crystal; space group; case; measured; theory; average volume per atom [Å³ per atom]
cubic BaTiO3; Pm-3m; +0.8% biaxial strain in the (110) plane; unstrained BaTiO3 (Pm-3m): volume 13.14 Å³/atom (298 K, diffraction); CHGNet 0.3.0 (machine-learned potential); 13.3
Ba2SbTaO6; P4/mmm; -; -; PBE; 15.5
I2Li2NbP2Ta; P-6m2; -; -; PBEsol; 19.6
MgMn3O7; R-3; -; -; PBE+U; 11.4
Hg2SeTe3Zn2; Pm; -2% biaxial strain in the (001) plane; -; PBE; 30.5
CuF6Na2Sc; Fm-3m; -; -; PBE; 14.8
AlAs2Ga; C222; -1.5% biaxial strain in the (010) plane; -; GFN1-xTB (tight binding); 22.5
Ge9Si; R3m; -; -; Tersoff (force field); 22.3
MnO8Pt3; C2/m; -1.5% biaxial strain in the (001) plane; -; PBE; 10.6
Bi2TiAlO6; R3; -; -; PBEsol; 11.6
GeO6SiSn; P2; -; -; PBE; 17.7
cubic CuO4Rh2; -; +0.5% biaxial strain in the (001) plane; unstrained CuO4Rh2 (I41/amd): volume 10.76 Å³/atom (295 K, diffraction); PBEsol; 11.0
GaInPSb; Pmm2; +1% biaxial strain in the (001) plane; -; PET-OMAD-S (machine-learned potential); 27.0
4H-Si; P63/mmc; -; Si (Fd-3m): volume 20.02 Å³/atom (diffraction); PBEsol; 20.1
α-La2S3; -; -; volume 25.78 Å³/atom (diffraction); PBE; 25.3
NbO4Sb; Cmmm; at 4 GPa; NbO4Sb (Pna21) at ambient pressure: volume 13.47 Å³/atom (diffraction); PET-OMat-S (machine-learned potential); 13.5
γ-GeTe; Pnma; -; GeTe (Fm-3m): volume 27.16 Å³/atom (diffraction); LDA; 25.5
24R-CSi; -; -; volume 10.37 Å³/atom (24-layer polytype, diffraction); LDA; 10.1
BaCuGaP2; I-4m2; +0.5% uniaxial strain along [100]; -; PBEsol; 19.8
GeSnTe2; P4/mmm; -; -; rSCAN; 29.5
AlGe2La2Ni7; P2/m; -; -; PBE; 15.3
AsO3Tl3; R3m; -; -; r2SCAN; 21.0
Cd5MgS5Se; P3m1; at 0.5 GPa; -; r2SCAN; 25.3
AlAsBiP; P3m1; -; -; PBE; 28.4